DFT results

When AlB$_2$N$_2$P (space group P3m1, no. 156) is calculated with r²SCAN+D3(BJ), the volume is 9.1 Å³ per atom. We ran GGA-PBEsol on Ca$_2$ZnGe$_3$H$_2$ (space group Pm, no. 6) (-0.8% (100) biaxial strain) and found that its volume is 17.3 Å³ per atom. When PbGeO$_2$ (space group Cm, no. 8) (pressurized to 2 GPa) is calculated with rev-vdW-DF2, the volume is 16.5 Å³ per atom. We ran r²SCAN on NbO$_2$ (space group I4$_1$/a, no. 88) (-2.4% uniaxial deformation along [001]) and found that its volume is 11.6 Å³ per atom. We ran GGA-PBE on Cs$_3$Bi$_2$ (space group C2/c, no. 15) and found that its volume is 53.6 Å³ per atom. In experiments on it, the volume is 50.91 Å³/atom (293 K, diffraction). When InGa5N6 (space group Cm) is calculated with GFN1-xTB (tight binding), the volume is 13.6 Å³ per atom. When InGaAlN$_3$ (space group P3m1, no. 156) is calculated with PET-MAD-S 1.6 (machine-learned potential), the volume is 12.4 Å³ per atom. We ran SevenNet-l3i5 (machine-learned potential) on TiGe$_3$O$_6$ (space group P4/mmm, no. 123) and found that its volume is 11.3 Å³ per atom. We ran PET-OMAD-S+D3(BJ) (machine-learned potential) on Mg$_2$ZnCl$_6$ (space group C2/m, no. 12) and found that its volume is 20.6 Å³ per atom. We ran PET-MAD-S 1.6 (machine-learned potential) on CdSbS$_2$Br (space group C2/m, no. 12) and found that its volume is 25.3 Å³ per atom. In the lab, it shows a volume of 24.56 Å³/atom (293 K, diffraction). When orthorhombic ZnSiN$_2$ (space group Pna2$_1$, no. 33) (pressurized to 10 GPa) is calculated with r²SCAN, the volume is 9.9 Å³ per atom. We ran GGA-PBEsol on Zn$_2$SSe (space group P3m1, no. 156) (+1% (0001) biaxial strain) and found that its volume is 21.0 Å³ per atom. When GeSi$_5$N$_8$ (space group Pm, no. 6) (+0.8% (010) biaxial strain) is calculated with LDA, the volume is 10.7 Å³ per atom. We ran PET-OMat-S (machine-learned potential) on Cu$_2$InAlS$_4$ (space group I$\bar{4}$, no. 82) (-2% (001) biaxial strain) and found that its volume is 19.8 Å³ per atom. We ran GGA-PBEsol on Ge$_3$Si$_3$N$_8$ (space group P$\bar{6}$, no. 174) (-3% (0001) biaxial strain) and found that its volume is 10.8 Å³ per atom. We ran Vashishta (force field) on 3C-SiC (space group F$\bar{4}$3m, no. 216) (+0.75% uniaxial deformation along [110]) and found that its volume is 10.4 Å³ per atom. When unstrained SiC (F-43m) is measured, the volume is 10.35 Å³/atom (diffraction). We ran GGA-PBEsol on Sn$_3$GeO$_8$ (space group Immm, no. 71) and found that its volume is 11.5 Å³ per atom. We ran r²SCAN on Ga4PAs3 (space group P3m1) and found that its volume is 22.1 Å³ per atom. We ran PET-MAD-S 1.6 (machine-learned potential) on InGa$_2$AlSe$_6$ (space group R3, no. 146) (-1% uniaxial deformation along [0001]) and found that its volume is 22.2 Å³ per atom. When TiCo (space group P$\bar{6}$m2, no. 187) is calculated with LDA, the volume is 12.6 Å³ per atom. We ran r²SCAN on WAs (space group P6$_3$mc, no. 186) and found that its volume is 17.3 Å³ per atom. When PbGe$_{15}$ (space group P3m1, no. 156) is calculated with GFN1-xTB (tight binding), the volume is 25.3 Å³ per atom. We ran GGA-PBEsol on Mg2ZnCdO4 (space group P-4m2) (+2% uniaxial strain along [110]) and found that its volume is 12.9 Å³ per atom. We ran PET-OMAD-S (machine-learned potential) on HfGeSi$_4$N$_8$ (space group R3m, no. 160) and found that its volume is 9.4 Å³ per atom.